Calculated properties

PET-OMat-S (machine-learned potential) predicts that cadmium incorporated on the indium sublattice (10-fold site) in InTe (indium(II) telluride) in #140 (substitution level 1/16) has a substitution energy of 0.7 eV. DFT (PBE) gives a neutral Zr vacancy (site 1 of 2) in HfZr3O8 in P-42m (24-atom cell) a mean outward shift of the defect site's first shell of neighbours of 0.105 Å and a largest shift of a host atom of 0.199 Å. DFT (LDA) gives a sheet of Si3H (outermost H replaced by Cl) an electron affinity of 5.1 eV. PET-OMat-S (machine-learned potential) gives CoFeMn in #156 a volume of 10 Å³ per atom. SCAN predicts that a neutral cobalt-on-ruthenium antisite in Al4NiCoRu2 in #166 (simulation box of 32 atoms) (remark: doubtful: the average over energy may be far from the value at the Fermi level itself, and can even change the other way) has a density of states within about 0.4 eV of the Fermi level of 0.250 states/eV per atom. r2SCAN+rVV10 predicts that MnP-type tungsten monophosphide (remark: doubtful: it includes the strain energy of another functional's geometry) has a formation energy of -0.4 eV per atom. HSE06@PBE predicts that Li2GeO3 (lithium metagermanate) in #36 has a calculated band gap of 5.6 eV. As measured, it has an optical gap of 6.0 eV. r2SCAN+SOC predicts that a (001)-oriented TiHfN2 surface in #59 (film 18.7 angstroms in thickness) (remark: doubtful: it includes the strain energy of another functional's geometry) has a surface energy of 3.0 J/m². MACE-MPA-0 (machine-learned potential) gives Sb4Se3Te3 in #12 a lowest optical phonon at the zone centre (negative if imaginary) of 39.57 cm⁻¹. r2SCAN+D3(BJ) predicts that indium incorporated on the tin sublattice in SnZrTe4 in #164 (substitution level 1/4) has a lattice constant a of 4.032 Å, a lattice constant c of 13.56 Å, a mean distance from the doped site to its 6 nearest neighbours of 2.939 Å and a change in volume per atom of -0.232 %. DFT (PBEsol) gives a (0001)-oriented hexagonal close-packed elemental lead surface (film 17.5 angstroms in thickness) a mean distance to the nearest neighbour of 3.416 Å, a distance between the film's outermost nuclei of 14.34 Å and a shortest distance between two atoms of 3.404 Å. PET-OMat-S (machine-learned potential) predicts that SnHgTi2 in #47 (remark: without LO-TO splitting) has a highest zone-center phonon frequency of 223 cm⁻¹. DFT (PBE) predicts that the (010) surface of HfNbC2 in Pmmn (9.1 Å film) has a surface energy of 1.5 J/m². HSEsol gives LaYTa2O8 in P2 a calculated widest gap near the Fermi level of 5.450 eV and a calculated gap between filled and empty levels of 5.450 eV. DFT (r2SCAN) predicts that a neutral nitrogen-site vacancy in spinel tritin tetranitride in #227 (simulation box of 28 atoms) has a mean outward shift of the defect site's first shell of neighbours of -0.003 Å and a largest shift of a host atom of 0.140 Å. DFT (LDA) gives Ti substituting for Al (site 2 of 2) in Al2Ga3As5 in Cm (1 in 6) (remark: doubtful) a substitution energy of 1.1 eV. PBE+D3(BJ) gives a sheet of In6TeSSe4 in #8 (1L) a formation energy of -0.4 eV per atom. PET-OMat-S (machine-learned potential) gives Pb3Y in #221 a formation energy of -0.3 eV per atom. Experimentally, it has a formation enthalpy of -112.1 kJ/mol (direct isoperibol calorimetry). PET-OMAD-S (machine-learned potential) gives Zr4CN3 in Pm-3m a shear modulus (Hill average) of 141.3 GPa, a Young's modulus (Hill average) of 352.3 GPa and an energy of mixing from ZrN and ZrC in the Fm-3m structure of -35.24 meV/atom. PW91 gives the (100) surface of Sr2HfZrO6 in I4/m (8.6 Å film) a calculated smallest direct gap of 3.854 eV. DFT (PBEsol) predicts that a (010)-oriented FeLa2O2S2 surface in #12 (film 5.8 angstroms in thickness) has a largest spin moment on one atom of 3.253 μB. EAM (force field) gives a (010)-oriented Ag2W3 surface in #69 (film 8.9 angstroms in thickness) a surface energy of 1.8 J/m². DFT (PBE) predicts that a (110)-oriented L10 PdNi surface (film 7.7 angstroms in thickness) has a work function of 5.0 eV. DFT (PBEsol) predicts that Sn3SiSSe7 in #1 (remark: doubtful) has a hole mass (harmonic mean over directions) of 0.646 m_e. PW91 predicts that PdTiSi2 in #31 has a volume of 15 Å³ per atom. DFT (LDA) predicts that arsenic incorporated on the germanium sublattice in Si4GeC3 in #215 (substitution level 1/4) (remark: doubtful: it includes the strain energy of another functional's geometry) has a substitution energy of -1.5 eV. DFT (PBE) gives V2LuYO8 in #119 a bulk modulus of 132 GPa. DFT (PBEsol) gives HfZrSiGeO8 in Pm (remark: doubtful: it includes the strain energy of another functional's geometry) an energy of mixing from HfZrSi2O8 and HfZrGe2O8 in the Pm structure of 15.56 meV/atom. DFT (PBE) gives AlInS3 in #8 a mean electron effective mass of 0.19 electron masses. DFT (PBE) predicts that a neutral Ge vacancy in GeSi3 in R-3 (32-atom cell, Ge-rich) has a formation energy of 1.7 eV. DFT (PBE) predicts that a (110)-oriented L10 PtCo surface (film 3.8 angstroms in thickness) has a mean distance to the nearest neighbour of 2.507 Å, a distance between the film's outermost nuclei of 1.885 Å and a shortest distance between two atoms of 2.471 Å. hybrid DFT (HSE06) gives a (100) film of SnO2 (tin(IV) oxide) (thickness ≈ 12 Å) an ionization potential of 9.2 eV.